| Compound | Space group | System | observed | Functional | Remark | Magnetization M [Bohr magnetons per atom] |
|---|---|---|---|---|---|---|
| Al₅Co₆Ge | Cmmm | (010) surface, d_slab = 12.0 Å | - | r2SCAN | - | 0.17 |
| Ga₂MnO₄ | C2/m | (110) surface, d_slab = 11.5 Å | - | LDA | not the ground state | 0.71 |
| IrLa₂MgO₆ | - | slab cut parallel to the (010) plane, about 8 Å thick, with selenium in place of the outermost oxygen | - | HSE06 | - | 0.03 |
| Y3MnAl3Ge2 | P-62m | - | - | MS2 | - | 0.22 |
| Co₄FeGe | - | slab cut parallel to the (100) plane, film thickness ~15 Å, plane indexed on the ordered lattice | - | PBEsol | - | 1.31 |
| MnYGe | P4/nmm | (101) surface, d_slab = 10.3 Å | - | PBEsol | - | 0.67 |
| Co2ZnAl3 | P4/mmm | (101) surface, 10.9 Å film | - | HSEsol | - | 0.32 |
| Al₂Zn₂Sm | I4/mmm | (100) surface, d_slab = 8.3 Å | - | PBEsol | not the ground state | 1.18 |
| NiAuBaF₆ | C2 | - | - | r2SCAN | - | 0.11 |
| Ni₄Co₂Fe | Cm | - | - | PBEsol | - | 1.19 |
| VSb₃Se₈ | R3̄m | - | - | r2SCAN+D3(BJ) | - | 0.16 |
| ZrMnLiS₄ | Imma | - | - | r2SCAN | - | 0.57 |
| IrBa | R3̄m | (112̄0) surface, d_slab = 6.5 Å | - | LDA | - | 0.00 |
| Co₂DyGe₂ | I4/mmm | - | - | PBEsol | - | 0.98 |
| VOCl | Pmmn | 2D sheet, 2-layer-thick film | - | LDA | - | 0.67 |
| La3Mn2N5 | Immm | - | - | PBEsol | not the ground state | 0.39 |
| PtCo₇ | Immm | - | - | r2SCAN | - | 1.72 |
| InMnF3 | C2/m | (100) surface, 16.2 Å film | - | HSE06 | not the ground state | 1.00 |
| GaPt₃Fe | C2/c | (001) surface, d_slab = 8.7 Å | - | HSE06 | - | 0.82 |
| PrTeCl | P4/nmm | - | - | mBEEF | - | 0.69 |
| Zn₄Pt₅Fe | P4/mmm | (110) surface, d_slab = 7.9 Å | - | HSE12 | - | 0.37 |
| CuNi₃ | Imm2 | (100) surface, d_slab = 7.4 Å | - | HSE06 | - | 0.58 |
| PuRu | Pm-3m | (110) surface, 7.0 Å film | - | PBEsol+SOC | doubtful | 1.95 |
| Pt₃Co | Pmmm | - | Co0.25Pt0.75 (Pm-3m): saturation moment per atom 0.7 μB | HSE06 | - | 0.78 |
| MoKCsOF₅ | Imm2 | - | - | rMGGAC | - | 0.11 |
| AlCuPtMn | - | slab cut parallel to the (110) plane, about 11 Å thick, with indium in place of the outermost aluminum | - | vdW-DF-cx | - | 0.97 |
| MnCrFe₂ | Immm | - | - | AM05 | - | 1.20 |
| LiRaFeF6 | P312 | (11-20) surface, 10.6 Å film | - | HISS | - | 0.56 |
| AlNi₅ | - | slab cut parallel to the (010) plane, approximately 11 Å thick, {110} in cubic notation, with platinum replacing the outermost nickel | - | r2SCAN | - | 0.34 |
| VAl₂O₅ | Cmcm | (001) surface, d_slab = 9.6 Å | - | N12 | - | 0.12 |
| MnNi5 | Cmmm | (100) surface, 5.2 Å film | - | vdW-DF2 | - | 1.05 |
| Cu₂Ag₂TeO₆ | C2/m | - | - | HSE06 | not the ground state | 0.18 |